{"formula": "InTe", "case": "nanosheet, strained +2% along both in-plane axes", "xc": "PBE", "average nearest-neighbour interatomic distance [Å]": 2.866, "vertical height h between the lowest and highest atoms [Å]": 5.514, "shortest In–neighbor distance in the first coordination shell [Å]": 2.827, "maximum distance from In to its first-shell neighbors [Å]": 2.906}
{"formula": "HfOS", "sg": "F-43m", "xc": "HSE06", "calculated direct gap Eg,dir [eV]": 2.295}
{"formula": "thortveitite-type Ge2In2O7", "sg": "C2/m", "case": "[001] axis strained uniaxially by +0.5%", "xc": "PBEsol", "remark": "without LO-TO splitting", "highest-frequency Γ mode without LO–TO splitting [cm-1]": 977}
{"formula": "ilmenite-type BiNaO3", "xc": "PBEsol", "lattice constant a [Å]": 5.613, "c [Å]": 15.99, "density [g cm⁻³]": 6.396, "average nearest-neighbour interatomic distance [Å]": 2.159, "shortest Bi–neighbor distance in the first coordination shell [Å]": 2.110, "maximum distance from Bi to its first-shell neighbors [Å]": 2.160, "experiment": "a = 5.567, c = 15.989 Å (diffraction), density = 6.5 g/cm³ (given as relative density)"}